Compound, Symmetry, Case, Method, Remark, Result, expt.
Ba3V2O3S4, No. 173, -, HSE, -, largest spin moment on one atom 1.887 μB, -
WNi5PtCu5, Cm, at 10 GPa, PET-MAD-S 1.6 (machine-learned potential), -, volume 11 Å³/atom, -
Pt2In3, No. 164, -, SevenNet-0 (machine-learned potential), -, volume 21 Å³/atom, -
ZrVN2, No. 156, -, PET-OMat-S (machine-learned potential), -, lowest optical phonon at the zone centre (negative if imaginary) 91.08 cm⁻¹, -
Co2PtNi3, No. 156, -, AM05, -, computed band gap 0.0 eV, -
Pt2ZnIn2, P-3m1, at 8 GPa, vdW-DF3-opt2, -, volume 18 Å³/atom, -
Cu2Zn2F7, No. 12, -, GGA-PBEsol, -, lowest optical phonon at the zone centre (negative if imaginary) 20.46 cm⁻¹, -
K2TeBr4I2, C2/m, -2% biaxial strain in the (010) plane, r²SCAN, -, volume 37 Å³/atom, -
C10H8I2N2Ni, No. 15, -, HISS+SOC, -, computed band gap 2.4 eV, -
NiGeO3, No. 148, "R-3 configuration, 62% heteroatomic pairs", Hartree-Fock, not the ground state, net magnetic moment 0.4 μB/atom, -
LaF3, No. 194, +2% axial strain in the [0001] direction, GW (G0W0 from PBEsol), -, computed band gap 10.6 eV, unstrained LaF3 (P-3c1): band gap 11.2 eV (at an unstated temperature)
BaAg2As2, No. 139, at p = 2 GPa, GGA-PBEsol, -, density of states within about 0.2 eV of the Fermi level 0.402 states/eV per atom, -
Nb4MoSi3, I4/mcm, -, SevenNet-l3i5 (machine-learned potential), -, volume 16 Å³/atom, -
Ga2O3, No. 194, -, HSE, -, computed band gap 3.9 eV, "Ga2O3 (β, C2/m): band gap 4.85 eV (approximate)"
fcc Ir, -, -, HSE, -, density of states within about 0.2 eV of the Fermi level 0.661 states/eV per atom; mean Fermi velocity 10.36 10⁵ m/s, -
Hg2Zn3Se2STe2, P1, P1 order with 54% unlike pairs, SevenNet-l3i5 (machine-learned potential), -, energy relative to the Cm order with 46% unlike pairs 1.144 meV/atom, -
C14H16Cl2N2O6, P-1, at 1.5 GPa, r²SCAN+D3(BJ), -, volume 9 Å³/atom, "C14H16Cl2N2O6 (P-1) at ambient pressure: volume 9.91 Å³/atom (180 K, diffraction)"
FeNiZn4Cd2, No. 123, -, MACE-MPA-0 (machine-learned potential), -, lowest optical phonon at the zone centre (negative if imaginary) 43.89 cm⁻¹, -
PdCu4In3, No. 156, -, GGA-PBEsol, -, volume 16 Å³/atom, -
ramsdellite TiO2, -, +3% axial strain in the [010] direction, GGA-PBEsol, -, mean electron effective mass 2.54 m_e, "unstrained TiO2 (anatase, I41/amd): electron mass 1 m_e (approximate)"
TaCoTe2, No. 14, at p = 3 GPa, r²SCAN+D3(BJ), -, volume 21 Å³/atom, "TaCoTe2 (P21/c) at ambient pressure: volume 22.21 Å³/atom (298 K, diffraction)"
Nb5Mo, No. 164, -, r²SCAN, -, bulk modulus 188 GPa, -
Mg2PbCl6, No. 162, -, TM, -, mean electron effective mass 0.91 m_e, -
Sr12Si3GeO4, Pm, -3% uniaxial strain along [001], PET-OMat-S (machine-learned potential), -, volume 26 Å³/atom, -